DFT results

compound  space group  case  experimental value  functional  remark  result
Sr2Cu4AsSb3  P-4m2  neutral Sb-on-Cu antisite (site 2 of 3), 30-atom cell  -  r²SCAN  -  mean outward shift of the defect site's first shell of neighbours 0.264 Å; largest shift of a host atom 0.283 Å
O3SnTi  P-1, no. 2  -  O3SnTi (R-3): band gap 1.82 eV (powder, diffuse reflectance)  r2SCAN+rVV10  -  theoretical widest gap near the Fermi level 2.237 eV; theoretical gap between filled and empty levels 2.237 eV
CoIn2(101) surface  I4/mcm, no. 140  4.2 Å slab  -  r²SCAN  -  electron affinity 3.99 eV
AtCaHO  C2/m, no. 12  Te_{At} center, 1-in-8 replacement  -  GGA-PBEsol  -  lattice constant a 12.44 Å; lattice constant b 4.018 Å; lattice constant c 7.261 Å; mean distance from the doped site to its 2 nearest neighbours 2.897 Å; change in volume per atom -0.647 %
Fe4Ni5Pd4(100) surface  I4/m, no. 87  9.4 Å slab  -  GGA-PBEsol  -  work function 4.64 eV
Co2BiO6  P-31m  (11-20) surface, 9.7 Å film  -  GGA-PBEsol  -  surface energy 1.23 J/m²
AsBe2P3Si2  Pm, no. 6  -  -  rSCAN  -  energy of mixing from BeSiP2 and BeSiAs2 in the Pmn21 structure 7.140 meV/atom
Mg3HgSe4  P-43m  -  -  PET-OMat-S (machine-learned potential)  -  bulk modulus 43 GPa
Al2CoMn2Ni2Pt  P-4m2, no. 115  neutral V_{Co} center, 32 atoms/cell  -  r²SCAN  -  density of states within about 0.4 eV of the Fermi level 0.350 states/eV per atom; spin polarisation near the Fermi level 1.69 %; net spin moment of the cell 35.45 μB; largest spin moment on one atom 3.639 μB
B3Ir  P-6m2, no. 187  neutral V_{B} center (4-fold site), 72-site supercell, μ_Ir at the Ir-rich limit  -  vdW-DF-cx  doubtful: it includes the strain energy of another functional's geometry  formation energy 0.26 eV
Cs3FO4S  P-43m, no. 215  neutral H_{i} center, 36-atom host supercell, chemical potentials taken from the elemental phases  -  optPBE-vdW  doubtful: it includes the strain energy of another functional's geometry  formation energy 2.64 eV
BiCuMg14  P-6m2, no. 187  Mn_{Mg} center (next to 12 Mg), 1-in-28 replacement  -  HSE  -  density of states within about 0.4 eV of the Fermi level 0.370 states/eV per atom; spin polarisation near the Fermi level -4.47 %; net spin moment of the cell 3.805 μB; largest spin moment on one atom 4.593 μB
CuSe2Te2  P-1, no. 2  neutral Se_{Te} center, 30 atoms/cell  -  GGA-PBEsol  -  density of states within about 0.4 eV of the Fermi level 0.409 states/eV per atom
Al3CoTa2  P63/mmc, no. 194  -  -  HSE  -  density of states within about 0.4 eV of the Fermi level 0.493 states/eV per atom
Ge3Y2  Immm, no. 71  neutral V_{Y} center, 25 atoms/cell  -  HSE  -  density of states within about 0.4 eV of the Fermi level 0.344 states/eV per atom
Sb6Se2Te7  P1, no. 1  Bi_{Sb} center (site 6 of 6), 1-in-12 replacement  -  HSEsol  -  theoretical widest gap near the Fermi level 0.287 eV; theoretical gap between filled and empty levels 0.287 eV